Formula, Space group, System, Functional, Remark, Result, experiment
V4CrN5, I4/m, on the lattice of Ti4CrN5, r2SCAN meta-GGA, -, total magnetic moment per atom 0.83 μB per atom, -
InGa3Sb4, Pmm2, -, PET-OMAD-S (machine-learned potential), -, Voigt–Reuss–Hill shear modulus 24.17 GPa; aggregate Young's modulus Y (VRH) 61.80 GPa; Voigt-Reuss-Hill Poisson ratio ν_VRH 0.279; Vickers hardness HV from an empirical formula 3.649 GPa; longitudinal wave velocity of the polycrystalline aggregate 3.743 km/s; polycrystalline shear wave velocity 2.074 km/s, -
MnAuZn2, P4/mmm, -, PET-OMat-S (machine-learned potential), -, cell volume per atom 14.9 A^3/atom, -
monoclinic Co2GeS2Se, "P21, no. 4", (010) plane strained biaxially by +1.2%, DFT (PBEsol), doubtful: the gap is so narrow that the bands may be crossed or inverted, computed Eg (direct) 0.547 eV, -
Sb2Te3, -, freestanding sheet, DFT-LDA, -, electron affinity χ 4.26 eV, -
HfPt2Se6, P-3m1, -0.5% uniaxial strain along [1-100], PBE+D3(BJ), -, cell volume per atom 21.5 A^3/atom, -
ThCu2Si2, I4/mmm, -, DFT-LDA, -, computed band gap Eg 0.00 eV, -
trigonal Sn4Ge9Si3, "P3m1, no. 156", -, DFT-LDA, doubtful: it includes the strain energy of another functional's geometry, heat of formation 0.08 eV per atom, -
rhombohedral Zn8Se7Te, "R3m, no. 160", +0.75% strain applied along the [0001] axis, DFT (PBEsol), -, electron effective mass m* 0.08 mₑ, -
monoclinic Al6Sb5As, "Pm, no. 6", -, DFT (PBEsol), -, computed Eg (direct) 0.670 eV, -
tetragonal lutetium manganese oxide Lu3Mn2O7, "I4/mmm, no. 139", -, PBE+U, -, cell volume per atom 12.1 A^3/atom, -
monoclinic lithium manganese nickel oxide Li4Mn5Ni3O16, "Cm, no. 8", -, PBE+U, -, unit cell dimension a 10.14 Å; length of lattice vector b 5.751 Å; lattice parameter c 9.370 Å; lattice parameter β (conventional cell) 92.10 degrees, -
aluminum antimonide AlSb, -, -, DFT (PBEsol), without LO-TO splitting, top zone-centre optical mode 311 cm⁻¹, highest zone-centre phonon 319 cm⁻¹ (infrared reststrahlen reflectivity)
trigonal Ca2NH, "P-3m1, no. 164", -3% strain applied along the [0001] axis, PET-OMat-S+D3(BJ) (machine-learned potential), -, "strain energy Es 4.996 meV atom⁻¹; σ (uniaxial, tension positive) -3.495 GPa", -
cubic potassium bismuth titanium oxide KBiTi2O6, "Fm-3m, no. 225", -, GLLB-SC, -, computed Eg (direct) 4.077 eV, "K0.5Bi0.5TiO3 (alloy, P4mm): optical gap 3.01 eV (ceramic, direct-gap Tauc plot, UV-visible Tauc plot)"
tetragonal magnesium vanadium oxide MgV2O4, "I41/amd, no. 141", (001) plane strained biaxially by +1%, vdW-DF-cx, "doubtful: differences from other cells or methods may come from unequal k-meshes, smearings or other settings", maximum spin magnetic moment on a single atom 1.490 μ_B, "unstrained MgV2O4 (I41/amd): ordered moment 0.7 μB (for V, neutron diffraction)"
rock-salt CrN, -, -3% strain applied along the [111] axis, AM05, not the ground state, total magnetic moment per atom 1.05 μB per atom, -
monoclinic GaAl2As2P, "Cm, no. 8", +1.2% strain applied along the [100] axis, HSE06@PBE, -, computed Eg (direct) 2.245 eV, -
tetragonal cobalt chromium germanide Co4Cr4Ge7, "I4/mmm, no. 139", -, DFT (PBE), -, unit cell dimension a 12.70 Å; lattice parameter c 5.049 Å, -
monoclinic magnesium zinc oxide MgZn2O3, "Cm, no. 8", (001) plane strained biaxially by +1.6%, DFT-LDA, -, cell volume per atom 11.6 A^3/atom, -
TiTaSi2, Pmm2, on the lattice of TiMoSi2, r2SCAN meta-GGA, -, computed band gap Eg 0.00 eV, -
orthorhombic barium calcium zirconium oxide BaCaZr2O6, "Cmmm, no. 65", -, DFT (PBEsol), -, mass density 5.401 g/cc; mean nearest-neighbour distance 2.197 Å; unit cell dimension a 8.132 Å; length of lattice vector b 8.259 Å; lattice parameter c 4.174 Å; minimum pair distance r_min around Zr sites 2.068 Å, -
Co2Ir, I4/mmm, on the lattice of Co2Cu, DFT (PBE), -, computed band gap Eg 0.00 eV, -
fcc Sn, -, -, RPBE+SOC, -, density of states within about 0.2 eV of the Fermi energy 0.528 states/eV per atom; average band velocity magnitude at EF 14.89 10⁵ m/s, -
hexagonal zirconium beryllium silicide ZrBeSi, "P63/mmc, no. 194", (10-10) plane strained biaxially by -1.5%, HSE06 hybrid DFT, -, computed band gap Eg 0.00 eV, -
rhombohedral magnesium scandium gallium oxide MgScGaO4, "R3m, no. 160", +1% axial strain along [0001] at fixed cross-section, MACE-MPA-0+D3(BJ) (machine-learned potential), -, "strain energy Es 0.839 meV atom⁻¹; σ (uniaxial, tension positive) 2.342 GPa", -
rhombohedral Si2CGe, "R3m, no. 160", -, PBE+SOC, doubtful: it includes the strain energy of another functional's geometry, heat of formation 0.37 eV per atom, -
monoclinic Ga2PAs, "Cm, no. 8", +0.8% strain applied along the [001] axis, MACE-MPA-0 (machine-learned potential), -, "strain energy Es 0.407 meV atom⁻¹; σ (uniaxial, tension positive) 0.733 GPa", -
trigonal In-Au-Sn compound In2AuSn, "P-3m1, no. 164", -, DFT (PBE), -, heat of formation -0.04 eV per atom, -
α-As, -, +2.4% strain applied along the [1-100] axis, r2SCAN+rVV10, -, "strain energy Es 3.057 meV atom⁻¹; σ (uniaxial, tension positive) 1.785 GPa", -
WSSe, -, sheet, HSE06 hybrid DFT, -, computed band gap Eg 2.23 eV, -
InPb2N, P63/mmc, -, MACE-MPA-0 (machine-learned potential), -, lowest zone-center optical phonon frequency (negative if imaginary) 10.08 cm⁻¹, -